Calculations on Ag$_{4}$Hg$_{4}$V$_{3}$O$_{12}$(PO$_{4}$) (C2) with r²SCAN yield a bulk modulus of 61 GPa.
Calculations on HfTiGe$_{2}$AsTe (P4/nmm) with r2SCAN+rVV10 yield a calculated band gap of 0.00 eV.
With r²SCAN, we obtain for Zn$_{2}$SiS$_{4}$ (C2) a shear modulus of 28 GPa and a Young's modulus of 70 GPa.
Calculations on Hf2B2O7 (Pnma) with HSE (remark: without LO-TO splitting) yield a top optical phonon of 1145 cm⁻¹.
With r²SCAN, we obtain for the RhPdAuIn2 (511) surface (Cmmm) (remark: on (511), nearest to Rh) a barrier to splitting gaseous H2 in r2SCAN of 0.05 eV.
Calculations on HgCdIn6Ge6Sb2O28 (R-3m) with r²SCAN yield a bulk modulus of 212 GPa.
Calculations on Pd2ThS4 (I41/a) with HSE yield a calculated least direct gap of 1.78 eV.
With r²SCAN, we obtain for a (10-10)-oriented AlTa$_{3}$N$_{4}$ surface (P6$_{3}$/mmc) a work function of 4.26 eV.
Calculations on SrZr$_{4}$C$_{3}$N$_{2}$ (R-3m) with r²SCAN yield an energy of formation of -1.21 eV per atom.
With r²SCAN, we obtain for Zr2NbO2N3 (Cmcm) (remark: no self-trapped carrier was found) an electron self-trapping energy of 0.00 eV.
With r²SCAN, we obtain for Mg$_{7}$Sn$_{9}$F$_{48}$ (R-3) a density of 4.05 g/cm³, an energy above competing phases of 14 meV/atom and a cohesive energy of 4.39 eV/atom.
With r²SCAN, we obtain for KCdVO4 (Cmcm) a net moment of 0.00 μB per atom.
With r2SCAN+rVV10, we obtain for BaCuScTe3 (Cmcm) a density of 6.00 g/cm³, an energy above competing phases of -27 meV/atom and a cohesive energy of 4.36 eV/atom.
Calculations on Sr$_{3}$SiN$_{3}$ (R-3) with r²SCAN yield a shear modulus of 45 GPa and a Young's modulus of 111 GPa.
With r²SCAN, we obtain for TlCeSe$_{2}$ (R-3m) a density of 6.58 g/cm³, an energy above competing phases of -35 meV/atom and a cohesive energy of 4.39 eV/atom.
Calculations on Ba$_{4}$SrH$_{4}$(CN$_{2}$)$_{3}$ (Pba2) with an estimate of Ce³⁺'s light (PBEsol ΔSCF and a learned potential's force constants, scaled to measurement) yield an estimated energy of Ce³⁺'s 5d-4f emission of 1.73 eV.
Calculations on the (0001) surface of Sc2Si9C9O4 (P3m1) with r2SCAN+rVV10 yield a semilocal ionisation energy of 6.34 eV and a semilocal electron affinity of 5.37 eV.
Calculations on Cu$_{2}$SiSe$_{3}$ (Cc) with HSE yield a calculated band gap of 1.45 eV.
With r2SCAN+rVV10, we obtain for TaS3 (P-1) an energy of formation of -0.89 eV per atom.
With HSE, we obtain for CsInO$_{2}$ (R-3m) a calculated band gap of 3.60 eV.
Calculations on polonium(IV) oxide (Fm-3m) with HSE yield a calculated least direct gap of 4.19 eV.
Calculations on monoclinic Cu$_{2}$SiS$_{3}$ (Cc) with r2SCAN+rVV10 yield an energy of formation of -0.56 eV per atom.
Calculations on La$_{4}$V$_{3}$SiO$_{16}$ (P-4m2) with r2SCAN+U (remark: the magnetic order is undecided) yield a net moment of 0.04 μB per atom.
With r2SCAN+U, we obtain for Mg$_{3}$NiO$_{4}$ (Pm-3m) an energy of a vacancy of O in a face of 5.70 eV.
With r²SCAN, we obtain for YFeNiSi$_{2}$ (I-4m2) a mean energy of a set of vacancies of 2.04 eV.
Calculations on NaGaSe$_{2}$ (I-4m2) with r2SCAN+rVV10 yield a calculated band gap of 1.19 eV.
Calculations on Ta$_{3}$IrGe$_{2}$C (Fd-3m) with r²SCAN yield a density of 14.78 g/cm³, a cohesive energy of 7.14 eV/atom and a states at Fermi level of 0.399 per eV per atom.
Calculations on Ti2CBi2 (R-3m) with r²SCAN yield an energy of formation of -0.54 eV per atom.
Calculations on Ti$_{16}$N$_{21}$ (C2/m) with r²SCAN yield an energy of formation of -1.65 eV per atom.
With r²SCAN, we obtain for a (110)-oriented Cd$_{12}$As$_{7}$Te$_{2}$ surface (C2/m) a work function of 4.92 eV.
Calculations on LaMoO$_{4}$ (Cmc2$_{1}$) with r²SCAN yield an energy of formation of -2.89 eV per atom.
Calculations on YFe24Ni23 (Fmmm) with GGA-PBEsol yield an energy of formation of 0.00 eV per atom.